Calculated properties

When Sc8C3NS3 (space group R-3m) is calculated with DFT (r2SCAN), the a-axis length is 6.803 Å and the length of lattice vector c is 17.55 Å.

When ordered Ba₀.₅Ca₀.₅AuAs (space group P3̄m1) is calculated with DFT (r2SCAN), the a-axis length is 4.494 Å and the length of lattice vector c is 8.499 Å.

When Cd incorporated on the Zn sublattice (Cd(Zn)) in La₆CoZn₂ (space group P6̄2m) (1 in every 6 substituted) is calculated with DFT (r2SCAN), the a-axis length is 8.834 Å, the length of lattice vector c is 3.812 Å, the average distance from the dopant site to its 11 nearest neighbors is 3.482 Å and the relative change in mean atomic volume is 1.011 %.

We ran DFT (r2SCAN) on vanadium incorporated on the Cr sublattice in W₃Cr (space group Fm3̄m) (1 in every 8 substituted) and found that its a-axis length is 6.208 Å, its average distance from the dopant site to its 8 nearest neighbors is 2.700 Å and its relative change in mean atomic volume is 0.296 %.

We ran DFT (r2SCAN) on Co substituting for Ga in D019 Fe3Ga (space group P63/mmc) (1 in 6) and found that its a-axis length is 5.128 Å, its length of lattice vector c is 4.277 Å, its average distance from the dopant site to its 12 nearest neighbors is 2.586 Å and its relative change in mean atomic volume is -0.119 %.

We ran DFT (r2SCAN) on Nb₅MoC₃N₃ (space group P3m1) and found that its a-axis length is 3.003 Å and its length of lattice vector c is 16.52 Å.

We ran DFT (r2SCAN) on ordered Rb₁.₅K₀.₅CuP (space group Pm) and found that its a-axis length is 6.229 Å, its b lattice parameter is 5.906 Å and its length of lattice vector c is 6.500 Å.

We ran DFT (r2SCAN) on Nb₆Mo₅Al (space group C2/m) and found that its a-axis length is 7.899 Å, its b lattice parameter is 13.68 Å and its length of lattice vector c is 4.534 Å.

We ran r2SCAN+rVV10 on Zn incorporated on the Ge sublattice (Zn(Ge)) in orthorhombic GeSe (1 in every 16 substituted) and found that its a-axis length is 11.04 Å, its b lattice parameter is 3.801 Å, its length of lattice vector c is 4.573 Å, its average distance from the dopant site to its 3 nearest neighbors is 2.374 Å and its relative change in mean atomic volume is 0.833 %.

When Be₂La₂O₅ (space group C2/c) is calculated with hybrid DFT (HSE06), the a-axis length is 7.532 Å, the b lattice parameter is 7.326 Å and the length of lattice vector c is 7.408 Å.

We ran DFT (r2SCAN) on Se incorporated on the O sublattice (Se(O)) in 2H-CuAlO₂ (1 in every 16 substituted) and found that its a-axis length is 2.885 Å, its length of lattice vector c is 11.48 Å, its average distance from the dopant site to its 4 nearest neighbors is 2.404 Å and its relative change in mean atomic volume is 4.446 %.

When Ta substituting for Nb in HfNb2C3 (space group P-3m1) (1 in 8) is calculated with DFT (r2SCAN), the a-axis length is 3.206 Å, the length of lattice vector c is 7.834 Å, the average distance from the dopant site to its 6 nearest neighbors is 2.239 Å and the relative change in mean atomic volume is -0.117 %.

We ran DFT-PBEsol on Fe₅RhPt₂ (space group I4/mmm) and found that its a-axis length is 5.271 Å and its length of lattice vector c is 7.316 Å.

When Sc₄TiO₄Se₄ (space group C2/m) is calculated with DFT (r2SCAN), the a-axis length is 14.87 Å, the b lattice parameter is 3.519 Å, the length of lattice vector c is 9.245 Å, the density is 4.696 g/cm^3, the mean nearest-neighbour distance is 2.239 Å and the β angle of the conventional unit cell is 117.3 °.

We ran DFT (r2SCAN) on Ca substituting for La in orthorhombic LaGaO3 (space group Pnma) (1 in 8) and found that its a-axis length is 5.477 Å, its b lattice parameter is 7.768 Å, its length of lattice vector c is 5.522 Å, its average distance from the dopant site to its 8 nearest neighbors is 2.592 Å and its relative change in mean atomic volume is -0.651 %.

We ran DFT-PBEsol on Ag incorporated on the Cu sublattice (Ag(Cu)) in UCuAs₂ (space group P4/nmm) (1 in every 8 substituted) and found that its a-axis length is 3.904 Å, its length of lattice vector c is 9.451 Å, its average distance from the dopant site to its 8 nearest neighbors is 2.695 Å and its relative change in mean atomic volume is 1.208 %.

We ran hybrid DFT (HSE06) on Pb substituting for Bi in SrBi2Al2O7 (space group R32) (1 in 8) and found that its a-axis length is 5.452 Å, its length of lattice vector c is 23.49 Å, its average distance from the dopant site to its 3 nearest neighbors is 2.088 Å and its relative change in mean atomic volume is 0.552 %.

When Sr₂FeMoO₆ (space group I4/m) is calculated with DFT (r2SCAN), the a-axis length is 5.558 Å and the length of lattice vector c is 7.932 Å. In the lab, it shows a = 5.57 Å (double perovskite).

When NbMoCo₄ (space group R3̄m) is calculated with DFT-PBEsol, the a-axis length is 4.660 Å and the length of lattice vector c is 22.92 Å.

We ran DFT (r2SCAN) on TiTaV2Ge2 (space group P4mm) and found that its a-axis length is 3.573 Å and its length of lattice vector c is 7.071 Å.

When Cd₅HgSSe₅ (space group R3) is calculated with DFT (r2SCAN), the a-axis length is 7.471 Å and the length of lattice vector c is 21.12 Å.

When Ni incorporated on the Pd sublattice (Ni(Pd)) in MgPt₅Pd₂ (space group C2/m) (1 in every 8 substituted) is calculated with DFT (r2SCAN), the a-axis length is 5.521 Å, the b lattice parameter is 5.522 Å, the length of lattice vector c is 8.333 Å, the average distance from the dopant site to its 12 nearest neighbors is 2.750 Å and the relative change in mean atomic volume is -0.773 %.

When Bi incorporated on the Sn sublattice (Bi(Sn)) (4-fold site) in La₂Rh₄GaSn₃ (space group C222) (1 in every 9 substituted) is calculated with DFT (r2SCAN), the a-axis length is 6.331 Å, the b lattice parameter is 6.331 Å, the length of lattice vector c is 10.63 Å, the average distance from the dopant site to its 4 nearest neighbors is 2.656 Å and the relative change in mean atomic volume is 0.633 %.

When Sn incorporated on the Cu sublattice (Sn(Cu)) in CaCuO₂ (space group P4/mmm) (1 in every 8 substituted) is calculated with DFT (r2SCAN), the a-axis length is 3.902 Å, the length of lattice vector c is 3.147 Å, the average distance from the dopant site to its 4 nearest neighbors is 2.006 Å and the relative change in mean atomic volume is 3.073 %.

We ran DFT (r2SCAN) on Sb incorporated on the S sublattice (Sb(S)) (site 4 of 4) in ordered Cd₀.₈Hg₀.₂S₀.₈Se₀.₂ (space group P1) (1 in every 16 substituted) and found that its a-axis length is 4.208 Å, its b lattice parameter is 5.986 Å, its length of lattice vector c is 11.15 Å, its average distance from the dopant site to its 4 nearest neighbors is 2.730 Å and its relative change in mean atomic volume is 1.493 %.

When P incorporated on the Se sublattice (P(Se)) (site 4 of 4) in 4M-YSeF (1 in every 16 substituted) is calculated with DFT (r2SCAN), the a-axis length is 9.990 Å, the b lattice parameter is 4.090 Å, the length of lattice vector c is 12.98 Å, the average distance from the dopant site to its 5 nearest neighbors is 2.906 Å and the relative change in mean atomic volume is -0.116 %.

When Zn2SiO4-V (space group Imma) is calculated with DFT-PBEsol, the a-axis length is 5.753 Å, the b lattice parameter is 11.52 Å and the length of lattice vector c is 8.396 Å. Experiment gives Zn2SiO4 (Imma) a = 5.74, b = 11.507, c = 8.396 Å (diffraction, on the paper's own axes).

When Sb substituting for Te in Cu2ZnSiSe2Te2 (space group C2) (1 in 12) is calculated with DFT (r2SCAN), the a-axis length is 12.81 Å, the b lattice parameter is 5.745 Å, the length of lattice vector c is 5.737 Å, the average distance from the dopant site to its 4 nearest neighbors is 2.538 Å and the relative change in mean atomic volume is -0.031 %.

We ran DFT (r2SCAN) on As incorporated on the Zn sublattice (As(Zn)) (site 2 of 2) in 4H-ZnS (space group P6₃mc) (1 in every 16 substituted) and found that its a-axis length is 3.821 Å, its length of lattice vector c is 12.65 Å, its average distance from the dopant site to its 4 nearest neighbors is 2.567 Å and its relative change in mean atomic volume is 2.088 %.

We ran DFT (r2SCAN) on Ti₆NO (space group P3̄1c) and found that its a-axis length is 5.152 Å, its length of lattice vector c is 9.465 Å, its density is 4.842 g/cm^3, its mean nearest-neighbour distance is 2.091 Å and its minimum interatomic distance is 2.089 Å.

We ran DFT (r2SCAN) on CaPd₄Bi₂ (space group P4₂/mnm) and found that its a-axis length is 8.122 Å, its length of lattice vector c is 4.401 Å, its density is 10.11 g/cm^3, its mean nearest-neighbour distance is 2.823 Å and its minimum interatomic distance is 2.744 Å.

We ran DFT (r2SCAN) on Hf₆In₂N (space group Fm3̄m) and found that its a-axis length is 8.884 Å.